Formula	Space group	Functional	Mean atomic volume [Å³/atom]	experiment
trigonal CsLa5Ge2Te4	P-3m1, #164	r²SCAN	36	-
tetragonal Fe8Co11Ge4	P-42m, #111	r²SCAN	12	-
monoclinic Al4Mo2O9	C2/m, #12	r2SCAN+U	11	-
orthorhombic FeVW6Se16	Pmm2, #25	r2SCAN+rVV10	21	-
monoclinic Li4Sr2CaGe2N6	Cm, #8	r²SCAN	13	-
monoclinic TaNbS3	Cm, #8	r²SCAN	18	-
monoclinic In8Ga7MoF32	Pm, #6	r²SCAN	16	-
monoclinic hafnium germanate (HfGeO4)	P21/c, #14	r²SCAN	11	HfGeO4 (I41/a): volume = 10.34 Å³/atom (diffraction)
GeSi2O6	C2	r²SCAN	13	-
monoclinic GaAlO3	C2/m, #12	r²SCAN	10	-
bonaccordite (Ni2FeO2(BO3))	-	r2SCAN+U	9	volume = 9.38 Å³/atom (diffraction)
trigonal Sr3Ni4	P31m, #157	r2SCAN+rVV10	26	-
tetragonal LuWO4Cl	P4/nmm, #129	r²SCAN	20	-
tetragonal CsNi16Al10Te2	P4/mmm, #123	r²SCAN	14	-
hexagonal La2Lu3YMoSb2	P-6m2, #187	r²SCAN	29	-
5H-barium iridate	-	r²SCAN	14	BaIrO3 (Pm-3m): volume = 13.79 Å³/atom (diffraction)